Crystal; Symmetry; Case; Method; Remark; Result; experimental value
Sb2OS2; -; sheet, +2.4% uniaxial strain in its plane, at right angles to a shortest lattice vector; LAK; -; ionization energy 5.61 eV; -
cubic LiZnAuSn; No. 216; -; DFT-LDA; -; formation energy -0.28 eV/atom; -
tetragonal Hf3ZrN4; No. 139; -; PET-OMat-S (machine-learned potential); -; "shear modulus (Hill average) 134.7 GPa; Young's modulus (Hill average) 342.7 GPa; elastic constant C11 515.0 GPa; elastic constant C12 119.1 GPa; elastic constant C13 118.8 GPa; elastic constant C33 513.3 GPa"; -
GaAlNP; P3m1; -; DFT (PBEsol); without LO-TO splitting; highest zone-center phonon frequency 545 cm-1; -
ε-Ti2N; P42/mnm; +3% uniaxial strain along [100]; MACE-MPA-0 (machine-learned potential); -; lowest optical phonon at the zone centre (negative if imaginary) 89.62 cm⁻¹; -
TaWS2Se2; P3m1; -; r²SCAN+rVV10; -; volume 20.1 Å³/atom; -
trigonal VPt2Se6; No. 164; -; rev-vdW-DF2; -; "density 8.108 g/cm³; mean distance to the nearest neighbour 2.530 Å; lattice constant a 3.696 Å; lattice constant c 15.84 Å; mean distance from the Pt site to its 6 nearest neighbours 2.519 Å"; -
monoclinic InGaSb2; No. 8; -; DFT-LDA; -; formation energy -0.10 eV/atom; -
tetragonal Mn2Sb; -; uniaxial [001] strain of +3%, laterally clamped; DFT (PBEsol); -; "density of states within about 0.4 eV of the Fermi level 0.868 states/eV per atom; largest spin moment on one atom 3.313 μB"; unstrained Mn2Sb (P4/nmm): ordered moment = 2.13 μB (single crystal, for Mn, single-crystal neutron diffraction extrapolated to 0 K)
MgCr4O8; F-43m; spins alternating (001) planes; DFT (PBEsol); -; net magnetic moment 0.00 μB/atom; -
rhombohedral Bi2RuFeO6; No. 146; uniaxial [0001] strain of +3%, laterally clamped; r2SCAN meta-GGA; -; net magnetic moment 0.41 μB/atom; -
hexagonal TiWN2; No. 187; P = 2 GPa; PET-OMAD-S (machine-learned potential); -; volume 9.5 Å³/atom; -
hexagonal FeSbS2Te2; No. 187; -; DFT-LDA; -; "density of states within about 0.2 eV of the Fermi level 0.645 states/eV per atom; spin polarisation near the Fermi level -12.55 %; largest spin moment on one atom 1.587 μB"; -
monoclinic KLi3Fe4F12; No. 6; -; PBE+U; -; net magnetic moment 0.00 μB/atom; -
trigonal In2GaN2As; No. 156; -; PBE+D3(BJ); -; formation energy 0.03 eV/atom; -
cubic ZnTe; No. 216; -; AM05; -; volume 28.2 Å³/atom; volume = 28.08 Å³/atom (diffraction)
orthorhombic RbV2O5; No. 59; -; DFT (PBEsol); doubtful: the gap is so narrow that the bands may be inverted; mean electron effective mass 2.71 m_e; -
monoclinic K2P4S7; No. 15; -; PET-OMAD-S (machine-learned potential); -; "shear modulus (Hill average) 7.77 GPa; Young's modulus (Hill average) 19.43 GPa; Poisson's ratio (Hill average) 0.250; longitudinal speed of sound in a polycrystal 3.204 km/s; transverse speed of sound in a polycrystal 1.851 km/s; elastic Debye temperature 212.0 K"; -
Zr4CoCu; I422; -; DFT (PBEsol); -; volume 17.9 Å³/atom; -
rhombohedral ZnSnS3; No. 148; -; PBE+D3(BJ); -; volume 20.9 Å³/atom; -
hexagonal Na2SrSnO4; No. 187; +1.6% [0001] uniaxial strain; DFT (PBE); -; volume 16.7 Å³/atom; -
cubic ZnCo3C; No. 221; spin polarisation off; rSCAN; doubtful: it includes the strain energy of another functional's geometry; energy relative to the ferromagnetic start 25.34 meV per Co atom; -
Tl4O3; -; atomically thin sheet, in-plane strain: -1%, biaxial; DFT (PBEsol); -; "energy relative to the unstrained cell 1.511 meV/atom; mean in-plane stress, positive in tension -0.819 N/m"; -
PbAlAsSe; P4/mmm; -; DFT-LDA; -; "density of states within about 0.2 eV of the Fermi level 0.242 states/eV per atom; mean Fermi velocity 9.741 10⁵ m/s"; -
trigonal CoPtCu; No. 156; -; PET-OMat-S (machine-learned potential); -; "shear modulus (Hill average) 80.04 GPa; Young's modulus (Hill average) 210.0 GPa; elastic constant C11 336.3 GPa; elastic constant C12 132.5 GPa; elastic constant C13 109.5 GPa; elastic constant C33 303.0 GPa"; -
rhombohedral CoNi; No. 166; -; DFT (PBEsol); -; net magnetic moment 1.17 μB/atom; Co0.5Ni0.5 (alloy, Fm-3m): saturation moment per atom = 1.14 μB
Zn3Bi2; Pn-3m; -; SevenNet-l3i5 (machine-learned potential); -; "elastic constant C11 33.19 GPa; elastic constant C12 35.18 GPa; elastic constant C44 0.90 GPa"; -
monoclinic Pd2Ni2GeSi3; No. 6; ε_biax = -3.6% in the (010) plane; MACE-MPA-0 (machine-learned potential); -; "energy relative to the unstrained cell 15.26 meV/atom; mean in-plane stress, positive in tension -4.514 GPa"; -
tetragonal Pb2HfSnO6; No. 99; lattice fixed to that of Pb2TiSnO6; DFT (PBEsol); -; "mean distance to the nearest neighbour 2.104 Å; mean distance from the Hf site to its 6 nearest neighbours 2.027 Å"; -
monoclinic B4PAsSb2; No. 8; -; PET-OMAD-S (machine-learned potential); -; elastic Debye temperature 544.5 K; -
monoclinic Nb8AsP7; No. 5; ε_biax = -0.75% in the (001) plane; DFT (PBE); -; "energy relative to the unstrained cell 2.673 meV/atom; mean in-plane stress, positive in tension -3.277 GPa"; -
tetragonal HfZrN2; No. 129; -; DFT (PBE); without LO-TO splitting; highest zone-center phonon frequency 500 cm-1; -